Calculated properties

Compound, Symmetry, System, Method, Remark, Result, experimental value
SiC, No. 186, -, GFN1-xTB (tight binding), -, calculated electronic band gap 2.28 eV, "SiC (4H, P63mc): band gap 3.2 eV (scanning tunnelling spectroscopy)"
Sr₂Co₂O₅, No. 123, ferromagnetic configuration, r2SCAN meta-GGA, -, total magnetic moment per atom 0.60 Bohr magnetons per atom, -
RuRhCo₂, No. 65, (001) in-plane biaxial strain of -0.8%, DFT (PBE), -, calculated electronic band gap 0.00 eV, -
Ti₂NiSi, No. 119, -, PET-OMat-S (machine-learned potential), -, single-crystal elastic constant C11 81.54 GPa; single-crystal elastic constant C12 282.2 GPa; single-crystal elastic constant C13 91.72 GPa; single-crystal elastic constant C33 215.6 GPa; single-crystal elastic constant C44 44.16 GPa, -
GdTc₄Al₈, No. 139, -, PBE+U, -, total magnetic moment per atom 0.55 Bohr magnetons per atom, -
K₂LuAgI₆, No. 225, -, PBE+D3, -, electron effective mass 0.22 m_0, -
B2 RuAl, -, -, PET-OMat-S (machine-learned potential), -, polycrystalline longitudinal sound velocity 6.418 km/s; shear sound speed (polycrystalline) 3.498 km/s; Debye temperature from elastic constants 487.0 K, -
Nb₄CN₃, No. 221, lattice fixed to that of Hf₄CN₃, r2SCAN meta-GGA, -, DOS within ~0.2 eV of EF 0.512 states/eV per atom; G_Hill 126.2 GPa; modulus of elasticity (Hill average) 319.8 GPa; single-crystal elastic constant C11 444.0 GPa; single-crystal elastic constant C12 121.0 GPa; single-crystal elastic constant C44 107.0 GPa, -
PbMgS2, R3m, -, DFT-LDA, -, electron effective mass 0.51 m_0, -
ordered InP₀.₅Sb₀.₅, No. 160, external pressure of 4 GPa, DFT (PBEsol), -, unit-cell parameter a 4.269 Å; unit-cell parameter c 21.09 Å; density 5.724 g/cm³; mean nearest-neighbour distance 2.561 Å; shortest bond length from In to its first coordination sphere 2.493 Å; first-shell In bond distance (max.) 2.745 Å, -
CdMnTe2, P-3m1, -3% uniaxial strain along [0001], DFT-LDA, -, average lateral strain 1.226 %, -
YAlO₃, No. 221, lattice fixed to that of LaAlO₃, MACE-MPA-0 (machine-learned potential), -, polycrystalline longitudinal sound velocity 7.545 km/s; shear sound speed (polycrystalline) 4.624 km/s; Debye temperature from elastic constants 681.2 K, "unstrained YAlO3 (perovskite structure, Pnma): longitudinal speed of sound 8.12 km/s (polycrystal), transverse speed of sound 4.57 km/s (polycrystal)"
ordered W₀.₂₅Mo₀.₇₅Te₂, No. 6, +0.5% [010] uniaxial strain, PBE+D3(BJ), -, first-shell Mo bond distance (max.) 2.879 Å; average lateral strain -0.170 %, -
LiBaB₃S₆, No. 9, (001) in-plane biaxial strain of +3%, DFT (PBE), doubtful, hole effective mass mh* harmonically averaged over directions 1.735 m_0, -
LiH, Fm-3m, -3% uniaxial strain along [110], r2SCAN meta-GGA, without LO-TO splitting, highest-frequency Γ mode without LO–TO splitting 668 1/cm, unstrained LiH (Fm-3m): highest zone-centre phonon 592 cm⁻¹ (zone-centre TO phonon)
ZrW₂Mo, No. 10, -, RPBE, -, minimum optical phonon frequency ω_min at the Γ point (imaginary modes negative) 129.4 1/cm, -
HfSi, Cmmm, -, MACE-MPA-0 (machine-learned potential), -, minimum optical phonon frequency ω_min at the Γ point (imaginary modes negative) 30.09 1/cm, -
ordered Sn₀.₇₅Ge₀.₂₅O, No. 8, external pressure of 3 GPa, rev-vdW-DF2, -, V/N 15.8 Å³ per atom, -
CuFeSe₂, No. 156, (0001) in-plane biaxial strain of -1.5%, DFT (PBE), -, V/N 21.2 Å³ per atom, unstrained CuFeSe2 (P-42c): volume 21.12 Å³/atom (diffraction)
AlB₅P₆, No. 8, -, PBE+D3(BJ), -, hole effective mass mh* harmonically averaged over directions 0.306 m_0, -
Ir₃Co₅Si₈, No. 8, -, DFT (PBEsol), -, total magnetic moment per atom 0.03 Bohr magnetons per atom, -
BiP, -, two-dimensional crystal, HSE06@PBE, "doubtful: the step to a band edge, which was taken from another method's bands, may not hold here", calculated minimum vertical band gap 0.287 eV, -
Ba2TiSnO6, P4/mmm, -2.4% biaxial strain in the (100) plane, rigid-ion Morse (force field), -, strain-induced change in total energy 13.76 meV atom⁻¹; direction-averaged in-plane stress σip (positive for tension) -7.139 GPa, -
PtAl₂, No. 164, -, DFT (PBEsol), -, minimum optical phonon frequency ω_min at the Γ point (imaginary modes negative) 142.2 1/cm, -